Computed values

Crystal  Space group  Case  experiment  Functional  Remark  Result
hexagonal ScWC2  #194  -  -  DFT (PBEsol)  -  density of states within about 0.2 eV of the Fermi level 0.667 states/eV per atom
trigonal Ge2As2Te5  #164  +3% uniaxial strain parallel to [11-20]  -  rev-vdW-DF2  doubtful  electron effective mass 0.11 m_e
trigonal Zr2Nb4C3N3  #156  +2.4% biaxial strain in (10-10), no Poisson relaxation  -  DFT (PBEsol)  -  density of states within about 0.4 eV of the Fermi level 0.326 states/eV per atom
cubic SnZrO3  #221  -  -  LAK  -  theoretical band gap 2.31 eV
ZnSnO3  R32  -  -  r2SCAN meta-GGA  -  bulk modulus 179 GPa
monoclinic Fe2Co3O5  #12  -  -  r2SCAN meta-GGA  -  theoretical gap between filled and empty bands at the mesh's k-points, which can be wider than the band gap (0 if under 0.1 eV) 0.00 eV
monoclinic ScInGa2O6  #8  -  -  DFT (PBEsol)  -  shortest distance from O to its first shell of neighbours 1.871 Å; longest distance from O to its first shell of neighbours 2.208 Å
tetragonal In3PAs2  #119  -  In3PAs2 (alloy, F-43m): band gap 0.7 eV (0 K, transmission edge and photoluminescence)  r2SCAN0  -  theoretical band gap 1.22 eV
cubic Mg4ZrN4  #215  +1% biaxial strain parallel to (001)  -  DFT (PBE)  -  hole mass (harmonic mean over directions) 1.253 m_e; energy relative to the unstrained cell 2.007 meV/atom; mean in-plane stress, positive in tension 2.468 GPa
double perovskite Ba2AgO6I  -  at 12 gigapascals  -  DFT (PBEsol)  doubtful  mean distance to the nearest neighbour 2.121 Å
tetragonal NaAlTe2  #140  +1.5% uniaxial strain parallel to [100]  -  PBE+D4  doubtful  hole mass (harmonic mean over directions) 0.497 m_e
wurtzite AlSb  P63mc  +0.75% biaxial strain in the (0001) plane  -  DFT (PBEsol)  -  lowest optical phonon at the zone centre (negative if imaginary) 44.19 cm⁻¹
tetragonal RuCu  #123  -  -  DFT (PBE)  -  lowest optical phonon at the zone centre (negative if imaginary) 152.7 cm⁻¹
Al3GaN4  Pm-3m  +2.25% biaxial strain in the (001) plane  Al0.75Ga0.25N (alloy, wurtzite, P63mc): band gap 5.25 eV (film, 300 K, deep-UV photoluminescence)  HSE06@PBE  -  theoretical smallest direct gap 2.888 eV
Nb3WO8  P2/m  -1% uniaxial strain along [010]  -  DFT (PBEsol)  -  volume 11.4 Å³/atom
chalcopyrite AgAlS2  I-42d  on the lattice of AgGaS2  unstrained AgAlS2 (I-42d): band gap 3.13 eV (single crystal, room-temperature gap)  r2SCAN meta-GGA  -  theoretical smallest direct gap 2.468 eV
trigonal Hf2Pt2SSe7  #156  +0.75% biaxial strain parallel to (0001)  -  PBE+D3(BJ)  -  density of states within about 0.4 eV of the Fermi level 0.153 states/eV per atom; energy relative to the unstrained cell 1.190 meV/atom; mean in-plane stress, positive in tension 1.179 GPa
cubic ZrO2  -  at 10 gigapascals  ZrO2 (Fm-3m) at ambient pressure: volume 11.34 Å³/atom (diffraction)  DFT (PBE)  -  volume 10.7 Å³/atom
Co2Cu3  R-3m  +0.5% biaxial strain in the (0001) plane  -  DFT (PBE)  -  magnetic moment 0.64 μB/atom
tetragonal NiO  #131  -  NiO (R-3m): band gap 3.5 eV (4 K, optical reflectivity)  PBE+U  -  theoretical smallest direct gap 1.804 eV
GaAlBi2  P3m1  +2% biaxial strain in the (0001) plane  -  PET-OMAD-S (machine-learned potential)  -  volume 32.8 Å³/atom
rhombohedral YGa3O6  #146  -1% biaxial strain parallel to (0001)  -  r2SCAN+D3(BJ)-ATM  doubtful  hole mass (harmonic mean over directions) 2.677 m_e
triclinic MgZnO2  #2  -  Mg0.5Zn0.5O (alloy): band gap 4.5 eV (film)  PBE0@PBE  -  theoretical band gap 4.48 eV
PbGe5  P21  +2% biaxial strain in the (001) plane  -  SevenNet-l3i5 (machine-learned potential)  -  energy relative to the unstrained cell 2.637 meV/atom; mean in-plane stress, positive in tension 0.798 GPa
Sn3Ge3Si2  P3m1  -  -  SevenNet-0 (machine-learned potential)  -  elastic constant C44 12.26 GPa
Ca2TiSnO6  Pmm2  at 8 GPa  -  DFT (PBEsol)  doubtful  hole mass (harmonic mean over directions) 1.764 m_e
Pb2ZnF6  I4/mmm  at 5 GPa  -  DFT-LDA  -  theoretical band gap 3.64 eV
monoclinic VRu2NbO8  #6  constrained to the VTa2NbO8 lattice  -  r2SCAN meta-GGA  -  magnetic moment 0.23 μB/atom
monoclinic AgAuNi4Sn4  #6  -1.2% uniaxial strain parallel to [010]  -  SevenNet-l3i5 (machine-learned potential)  -  energy relative to the unstrained cell 0.487 meV/atom; uniaxial stress, positive in tension -0.706 GPa
trigonal CoAg2Al  #156  at 15 gigapascals  -  TPSS  -  theoretical band gap 0.00 eV
monoclinic Ta2SSe3  #8  -  -  DFT-LDA  doubtful: it includes the strain energy of another functional's geometry  energy relative to the Pm order -0.622 meV/atom
hexagonal SnSiC2  #186  -  -  r2SCAN meta-GGA  -  bulk modulus 174 GPa